Within MACE-MPA-0 (machine-learned potential), NiCu3 (Pmmm) (-3.6% (001) biaxial strain) is found to have a volume per atom of 11.3 Å^3/atom.
huanzalaite (magnesium tungstate) (+0.8% (100) biaxial strain) was studied in AM05, where its volume per atom equals 11.2 Å^3/atom. Measurements on unstrained MgWO4 (P2/c) find a volume of 11.00 Å³/atom (diffraction).
Within GGA-PBE, Ga6PAs2Sb3 (Pm) is found to have a volume per atom of 26.2 Å^3/atom.
Within MACE-MPA-0 (machine-learned potential), PbCuH4 (P4/mmm) (remark: doubtful: it relaxed to a cell whose proportions differ from the given one's by over 8%) is found to have a volume per atom of 12.0 Å^3/atom.
Within GGA-PBE, calcium orthostannate (Pbam) is found to have a volume per atom of 13.4 Å^3/atom. As measured, it has a volume of 13.02 Å³/atom (diffraction).
LaYLu2O6 (Pm) (-2% axial strain in the [100] direction) was studied in r²SCAN, where its volume per atom equals 13.8 Å^3/atom.
TaNbCo6 (P4/mmm) was studied in SevenNet-0 (machine-learned potential), where its volume per atom equals 12.1 Å^3/atom.
PdSbI (Pca21) (-1.5% biaxial strain in the (001) plane) was studied in rev-vdW-DF2, where its volume per atom equals 26.7 Å^3/atom.
Within PET-OMat-S (machine-learned potential), V3In2N (P4_132) is found to have a volume per atom of 14.2 Å^3/atom.
calcium copper oxychloride (I4/mmm) (+1.2% (001) biaxial strain) was studied in GGA-PBEsol, where its volume per atom equals 15.8 Å^3/atom. Experiment gives unstrained Ca2CuO2Cl2 (I4/mmm) a volume of 15.99 Å³/atom (diffraction).
willemite-II silicon nitride was studied in GGA-PBEsol, where its volume per atom equals 9.6 Å^3/atom. As measured, Si3N4 (P63/m) has a volume of 10.39 Å³/atom (150 K, diffraction).
HfTiOs2As2 (Amm2) (-1% (100) biaxial strain) was studied in PET-OMat-S (machine-learned potential), where its volume per atom equals 15.9 Å^3/atom.